DFT results

| Crystal | Space group | Theory | Remark | top zone-centre optical mode [cm⁻¹] | expt. |
|---|---|---|---|---|---|
| scheelite-type LiBiF4 | - | PBE0 | without LO-TO splitting | 421 | - |
| Ca2Hf7O16 | R-3 | r2SCAN meta-GGA | without LO-TO splitting | 799 | - |
| monoclinic Fe2O2(TeO3) | P2_1/c, #14 | r2SCAN+U | without LO-TO splitting | 773 | - |
| monoclinic In2V2O7 | C2/m, #12 | r2SCAN+U | without LO-TO splitting | 792 | - |
| monoclinic WSiO5 | C2/c, #15 | HSE06 hybrid DFT | without LO-TO splitting | 1127 | - |
| monoclinic MgCd2Te3 | Cc, #9 | HSEsol | without LO-TO splitting | 258 | - |
| Ca2Nb2O7 | P-31m | r2SCAN meta-GGA | without LO-TO splitting | 912 | - |
| ferroelectric LiNbO3 | R3c, #161 | HSE06 hybrid DFT | without LO-TO splitting | 915 | LiNbO3 (R-3): highest zone-centre phonon 738 cm⁻¹ (powder, Raman scattering) |
| monoclinic SrNb6O16 | Cm, #8 | r2SCANh | without LO-TO splitting | 883 | - |
| triclinic Ag2Zn2Mo3O12 | P1, #1 | HSE06 hybrid DFT | without LO-TO splitting | 972 | - |
| tetragonal Al2SbP | P-4m2, #115 | HSEsol | without LO-TO splitting | 397 | - |
| orthorhombic Bi2TeO6 | Cmce, #64 | r2SCANh | without LO-TO splitting | 845 | - |
| monoclinic SrMg3GeN4 | Cm, #8 | r2SCANh | without LO-TO splitting | 775 | - |
| rhombohedral RbLuO2 | R-3m, #166 | HSE06 hybrid DFT | without LO-TO splitting | 496 | - |
| Zn4SeS3 | Pmn21 | HSEsol | without LO-TO splitting | 338 | - |
| LaBi7Ti6O24 | P1 | HSE06 hybrid DFT | without LO-TO splitting | 876 | - |